DFT results

r2SCAN predicts that tetragonal LaCoGe<sub>3</sub> [I4mm] (ε<sub>biax</sub> = +2% in the (001) plane) has a lattice constant a of 4.425 Å, a unit-cell parameter c of 9.706 Å, a crystal density of 7.264 g cm⁻³, a mean nearest-neighbour distance of 2.509 Å, a shortest Co–X distance (X in the first shell) of 2.292 Å and a first-shell Co bond distance (max.) of 2.381 Å. Experimentally, unstrained LaCoGe3 (tetragonal BaNiSn3 type, I4mm) has a = 4.351, c = 9.872 Å (300 K, powder X-ray diffraction).